Calculations on H6 Mn1 Na3 (space group R-3) (-1.2% biaxial strain in the (11-20) plane) with HSEsol yield a largest single-site spin moment (m_max) of 1.715 μ_B, an E_strain of 0.452 meV per atom and a ⟨σ∥⟩ (tension positive) of -0.842 GPa.

With r2SCAN+D3(BJ), we obtain for α-AuO₂F₆ a largest single-site spin moment (m_max) of 0.342 μ_B.

With LDA, we obtain for TiAgF6 (space group P-1) (+1% biaxial strain in the (001) plane) a largest single-site spin moment (m_max) of 0.567 μ_B.

Calculations on F6 In1 Sb1 V1 (space group P3) (+2% biaxial strain in the (0001) plane, other dimensions held) with rVV10 yield a largest single-site spin moment (m_max) of 2.290 μ_B, an E_strain of 4.354 meV per atom and a ⟨σ∥⟩ (tension positive) of 2.013 GPa.

Experimentally, I3 Rb1 V1 (P63/mmc) has an ordered moment of 1.4 μB (for V, extrapolated to 0 K). Calculations on I3 Rb1 V1 (space group P6₃/mmc) with HSE06 (remark: not the ground state) yield a largest single-site spin moment (m_max) of 2.814 μ_B.

Calculations on Mn2 S4 Sn1 (space group Cmmm) with r²SCAN yield a largest single-site spin moment (m_max) of 4.426 μ_B.

Experimentally, unstrained Ba2 La1 O6 Ru1 (P-1) has an ordered moment of 1.96 μB (powder, for Ru, neutron diffraction). Calculations on Ba2 La1 O6 Ru1 (space group P-1) (-0.5% biaxial strain in the (100) plane) with vdW-DF-C09 (remark: not the ground state) yield a largest single-site spin moment (m_max) of 1.861 μ_B.

When unstrained Mn1 Te1 (NiAs type, P63/mmc) is measured, the ordered moment is 5 μB (for Mn). Calculations on Mn1 Te1 (space group Cmc2₁) (-1.2% biaxial strain in the (100) plane) with AM05+U yield a largest single-site spin moment (m_max) of 4.444 μ_B.

Calculations on NiZrF6 (space group R-3m) (on the lattice of PdZrF6) with PBEsol yield a largest single-site spin moment (m_max) of 1.737 μ_B.

With HSE06, we obtain for As1 O6 Sn1 V1 (space group P312) (remark: not the ground state) a largest single-site spin moment (m_max) of 1.612 μ_B.

As measured, MnGa2Se4 (I-4) has an ordered moment of 4.8 μB (for Mn, neutron powder diffraction at 4.2 and 3 K). With PBEsol+SOC, we obtain for defect chalcopyrite MnGa₂Se₄ a largest single-site spin moment (m_max) of 4.156 μ_B and a largest magnitude of the atomic orbital moment μL of 0.016 μ_B.

Calculations on ZrVBr6 (space group P-31m) (at 1.5 GPa) with LDA+U yield a largest single-site spin moment (m_max) of 2.511 μ_B.

Calculations on F2 Fe1 O2 Sr2 (space group I4/mmm) (-3.6% uniaxial strain along [110], other dimensions held) with HSE06 yield a largest single-site spin moment (m_max) of 3.543 μ_B, an E_strain of 14.31 meV per atom and an applied uniaxial stress (σ > 0 for tension) of -8.755 GPa.

In experiments on BaMn2Bi2 (ThCr2Si2-type, I4/mmm) at ambient pressure, the ordered moment is 3.83 μB (single crystal, for Mn, 4 K, single-crystal neutron diffraction). With PBEsol+SOC, we obtain for BaMn2Bi2 (space group I4/mmm) (at 0.5 GPa) a largest single-site spin moment (m_max) of 3.864 μ_B and a largest magnitude of the atomic orbital moment μL of 0.096 μ_B.

Calculations on Co1 Rh5 (space group P4/mmm) with r²SCAN (remark: doubtful: a reported test of magnetic order or of stability may not show what is said of it) yield a largest single-site spin moment (m_max) of 2.195 μ_B.

With HSE06, we obtain for Se1 Te1 V1 (space group C2/m) a largest single-site spin moment (m_max) of 1.629 μ_B.

With HLE17, we obtain for Cs2 F5 Mo1 (space group P4/mmm) (remark: not the ground state) a largest single-site spin moment (m_max) of 2.663 μ_B.

Calculations on Cr1 Rb1 S2 (space group R3m) (+2% biaxial strain in the (10-10) plane) with HSE06 yield a largest single-site spin moment (m_max) of 3.063 μ_B, an E_strain of 6.522 meV per atom and a ⟨σ∥⟩ (tension positive) of 2.344 GPa.

With HSE03, we obtain for CrAuSe4 (space group P2/m) a largest single-site spin moment (m_max) of 3.131 μ_B.

With PBEsol, we obtain for F6 Mn1 Ti1 (space group R-3) a largest single-site spin moment (m_max) of 4.288 μ_B.

With LDA, we obtain for ordered CsVBr₂.₅Cl₀.₅ (space group Amm2) (remark: not the ground state) a largest single-site spin moment (m_max) of 2.874 μ_B.

Calculations on S2 Te2 Ti1 W1 (space group P-6m2) (-2% uniaxial strain along [11-20]) with rVV10 yield a largest single-site spin moment (m_max) of 0.126 μ_B, an E_strain of 2.251 meV per atom and an applied uniaxial stress (σ > 0 for tension) of -1.525 GPa.

With MN15-L, we obtain for α-oxygen (O) a largest single-site spin moment (m_max) of 0.836 μ_B.

With PBEsol, we obtain for KGdTe2 (space group R-3m) (+1.6% uniaxial strain along [0001], other dimensions held) a largest single-site spin moment (m_max) of 6.955 μ_B, an E_strain of 1.218 meV per atom and an applied uniaxial stress (σ > 0 for tension) of 0.693 GPa.